First-principles data

* tetragonal W2Pt6In2P (No. 123): r2SCAN meta-GGA maximum local magnetic moment 0.72 μB, spontaneous magnetization 0.00 T, magnitude of the spin polarization at the Fermi level 0.0 %, lowest energy among non-FM spin configurations, referenced to FM -3 meV per magnetic atom
* monoclinic Sr2CoRuO6 (No. 12): r2SCAN+U maximum local magnetic moment 2.92 μB, spontaneous magnetization 0.00 T, lowest energy among non-FM spin configurations, referenced to FM -66 meV per magnetic atom
* tetragonal Rb2LiFeF6 (No. 123): r2SCAN+U maximum local magnetic moment 4.04 μB, spontaneous magnetization 0.00 T, lowest energy among non-FM spin configurations, referenced to FM -46 meV per magnetic atom
* rhombohedral FeTiN2 (No. 166): r2SCAN+rVV10 maximum local magnetic moment 3.49 μB, spontaneous magnetization 0.00 T, magnitude of the spin polarization at the Fermi level 0.0 %, lowest energy among non-FM spin configurations, referenced to FM -39 meV per magnetic atom
* triclinic MnPdF5 (No. 2): r2SCAN meta-GGA maximum local magnetic moment 3.13 μB, spontaneous magnetization 0.26 T, lowest energy among non-FM spin configurations, referenced to FM -88 meV per magnetic atom
* tetragonal TaMoOs4Ga2 (No. 123): DFT (PBE) maximum local magnetic moment 0.47 μB, spontaneous magnetization 0.00 T, magnitude of the spin polarization at the Fermi level 0.0 %, lowest energy among non-FM spin configurations, referenced to FM -6 meV per magnetic atom
* cubic Fe3Ni (No. 225): r2SCAN meta-GGA maximum local magnetic moment 3.05 μB, spontaneous magnetization 2.36 T, magnitude of the spin polarization at the Fermi level 60 %, lowest energy among non-FM spin configurations, referenced to FM 200 meV per magnetic atom
* tetragonal K2VBr2F4 (No. 139): r2SCAN meta-GGA maximum local magnetic moment 0.77 μB, spontaneous magnetization 0.06 T, lowest energy among non-FM spin configurations, referenced to FM 0.0 meV per magnetic atom
* monoclinic Cs2Cu2PdO4 (No. 11): r2SCAN meta-GGA maximum local magnetic moment 0.58 μB, spontaneous magnetization 0.00 T, lowest energy among non-FM spin configurations, referenced to FM -2 meV per magnetic atom
* tetragonal Mo2RuB2 (No. 127): r2SCAN meta-GGA maximum local magnetic moment 0.73 μB, spontaneous magnetization 0.27 T, magnitude of the spin polarization at the Fermi level 21 %, lowest energy among non-FM spin configurations, referenced to FM 18 meV per magnetic atom
* orthorhombic La3Sn2Si (No. 63): r2SCAN meta-GGA (remark: the magnetic order is undecided) maximum local magnetic moment 0.20 μB, spontaneous magnetization 0.04 T, magnitude of the spin polarization at the Fermi level 1 %, lowest energy among non-FM spin configurations, referenced to FM 1 meV per magnetic atom
* Ba2Cr(BO3)2 (C2/m): r2SCAN+U maximum local magnetic moment 3.03 μB, spontaneous magnetization 0.00 T, lowest energy among non-FM spin configurations, referenced to FM -3 meV per magnetic atom
* rhombohedral CoSn(BO3)2 (No. 148): r2SCAN+U (remark: the magnetic order is undecided) maximum local magnetic moment 2.66 μB, spontaneous magnetization 0.36 T, lowest energy among non-FM spin configurations, referenced to FM 0.0 meV per magnetic atom [observed: saturation moment per atom 0.213 μB (powder, in a saturating field, 1.8 K, saturation magnetization in fields up to 14 T)]
* trigonal NpOsPt (No. 156): DFT (PBE) maximum local magnetic moment 3.64 μB, spontaneous magnetization 0.78 T, magnitude of the spin polarization at the Fermi level 70 %, lowest energy among non-FM spin configurations, referenced to FM 42 meV per magnetic atom
* orthorhombic iron dioxide (No. 61): r2SCAN meta-GGA maximum local magnetic moment 2.90 μB, spontaneous magnetization 0.00 T, magnitude of the spin polarization at the Fermi level 0.0 %, lowest energy among non-FM spin configurations, referenced to FM -157.6 meV per magnetic atom
* triclinic Pb2HfMoO6 (No. 2): r2SCAN+U maximum local magnetic moment 1.10 μB, spontaneous magnetization 0.00 T, lowest energy among non-FM spin configurations, referenced to FM -22 meV per magnetic atom